Calculated properties

PBEsol run on Ga4As2PSb (space group I-4) finished: formation energy = -0.26 eV per atom
r2SCAN run on Ni2 O4 Sn1 (space group Fd3̄m) (remark: not the ground state) finished: magnetic moment = 0.57 μB per atom
r2SCAN run on Au2 Mg1 Ta1 (space group Pmmm) finished: bulk modulus = 136 GPa
HISS run on Ca5 Ge2 Mg1 O2 (space group Imm2) finished: hole mass (harmonic mean over directions) = 0.135 m_e
HSE06 run on α-Li₂O, +0.5% uniaxial strain along [001] finished: theoretical band gap = 6.58 eV; vs experiment: unstrained Li2O (Fm-3m): band gap 8.0 eV
HSE06 run on Cs1 Na1 S1 (space group R3̄m) finished: theoretical band gap = 2.80 eV
r2SCAN run on At2 Br3 Cl3 Fr3 I1 (space group Cm) finished: formation energy = -1.35 eV per atom
PBEsol run on As5 Ti4 (space group I4/m) finished: elastic constant C33 = 253.0 GPa, elastic constant C44 = 35.52 GPa, Poisson's ratio (Hill average) = 0.268, longitudinal speed of sound in a polycrystal = 5.412 km/s, transverse speed of sound in a polycrystal = 3.049 km/s, elastic Debye temperature = 386.6 K
r2SCAN run on hexagonal Y₂O₃ (space group P3̄m1) finished: formation energy = -3.88 eV per atom; vs experiment: Y2O3 (C): formation enthalpy -1905.3 kJ/mol, or -3.9494 eV/atom (298 K)
PBEsol run on Hg2 In1 Rb1 Se4 (space group I222) (remark: doubtful) finished: hole mass (harmonic mean over directions) = 1.367 m_e
PET-OMAD-S+D3(BJ) (machine-learned potential) run on Cd2Zn4Se4STe (space group P1) finished: formation energy = -0.55 eV per atom
r2SCAN run on Hg5 Te7 Zn2 (space group I4̄m2) finished: formation energy = -0.29 eV per atom
HSE06 run on Hg1 Sn1 Sr1 (space group P6₃mc), +2% uniaxial strain along [0001] finished: lowest optical phonon at the zone centre (negative if imaginary) = 43.68 cm⁻¹
mBEEF run on Pb4GeSn3 (space group Cmm2), +1.2% uniaxial strain along [001] finished: density of states within about 0.2 eV of the Fermi level = 0.190 states/eV per atom
r2SCAN+SOC run on Ag1 Cu2 Ir1 (space group P4/mmm), at 5 GPa finished: density of states within about 0.2 eV of the Fermi level = 0.745 states/eV per atom, mean Fermi velocity = 3.722 10⁵ m/s
HSE06 run on Ba1 F1 La1 S2 (space group P4/nmm), -0.5% biaxial strain in the (100) plane (remark: without LO-TO splitting) finished: highest zone-center phonon = 378 cm⁻¹